First-principles data

antiperovskite Ca3BiN, spin polarization neglected; r²SCAN+rVV10; average volume per atom 23.1 A^3/atom; vs measured: Ca3BiN (Pm-3m): volume 23.36 Å³/atom (diffraction)
Sc4TiCo5 (P4/mmm); r²SCAN; average volume per atom 15.0 A^3/atom
Ga3O3N (Ima2); r²SCAN; average volume per atom 10.3 A^3/atom
vacancy-ordered double perovskite Cs2ZrCl6; r²SCAN+rVV10; average volume per atom 30.5 A^3/atom; vs measured: volume 31.50 Å³/atom (diffraction)
V16H (P-4m2), spin polarization neglected; r²SCAN; average volume per atom 12.7 A^3/atom
Fe5Ir (Cmmm); r²SCAN; average volume per atom 12.4 A^3/atom
LiSmO2 (P21/c); r²SCAN; average volume per atom 11.8 A^3/atom
Ag24CoSb7O32 (P1); r²SCAN; average volume per atom 13.7 A^3/atom
alpha-LiGaO2 (R-3m); r²SCAN; average volume per atom 8.8 A^3/atom; vs measured: LiGaO2 (Pna21): volume 10.75 Å³/atom (diffraction)
CaPt2In3 (C2/m); r²SCAN; average volume per atom 22.4 A^3/atom
LuBi16Mg7O48 (Fmmm); r²SCANh; average volume per atom 12.8 A^3/atom
Fe4Ir (R-3m); r²SCAN; average volume per atom 12.5 A^3/atom
rock-salt InN; r²SCAN; average volume per atom 12.6 A^3/atom; vs measured: InN (P63mc): volume 15.39 Å³/atom (diffraction)
SrYF5 (C2/c); r²SCAN; average volume per atom 13.6 A^3/atom
CaZnSi (P-6m2); r²SCAN; average volume per atom 21.4 A^3/atom
LiSc2Au3 (P-3m1); r²SCAN; average volume per atom 18.2 A^3/atom